First-principles data

formula & symmetry & system & experimental value & method & remark & result \\
\hline
AuCl & - & sheet, +1% biaxial strain in its plane & - & DFT (PBE) & doubtful & average distance from each atom to its closest neighbor 2.361 Å; distance between the outermost atomic planes 3.561 Å; minimum first-shell distance around Cl 2.361 Å; d$_{max}$ from Cl to its first coordination shell 2.361 Å \\
NiCo$_2$Fe & P4/mmm & - & - & DFT (PBEsol) & - & formation energy 0.0 eV atom⁻¹ \\
YSc$_4$N$_5$ & R-3m & - & - & DFT-LDA & - & D(E) averaged from about 0.2 eV below to about 0.2 eV above E$_F$ 0.035 states/eV per atom \\
cubic BaZrO3 & Pm-3m & - & volume 14.73 Å³/atom (diffraction) & RPBE & - & V/N 16 Å^3/atom \\
plumbous oxide (PbO) & - & ultrathin sheet & - & DFT (PBEsol) & doubtful: it includes the strain energy of another functional's geometry & formation energy -1.1 eV atom⁻¹ \\
Ti$_3$CoLa$_2$O$_{10}$ & I-4m2 & - & - & SevenNet-0 (machine-learned potential) & - & V/N 13 Å^3/atom \\
CdAu$_2$Pt$_2$Ge & P-6m2 & - & - & DFT (PBE) & - & V/N 17 Å^3/atom \\
Ni$_3$Co$_2$RuSi$_3$ & Amm2 & on the lattice of RuPd2Ni3Si3 & - & DFT (PBEsol) & - & average distance from each atom to its closest neighbor 2.309 Å; mean distance d$_{avg}$ of the 15 nearest atoms from the Co site 2.768 Å \\